{"formula": "TlTiO(PO4)", "sg": "Pnna", "xc": "r²SCAN", "atomic volume [Å^3/atom]": 13.8, "lab value": "TlTiO(PO4) (Pna21): volume 13.72 Å³/atom (293 K, diffraction)"}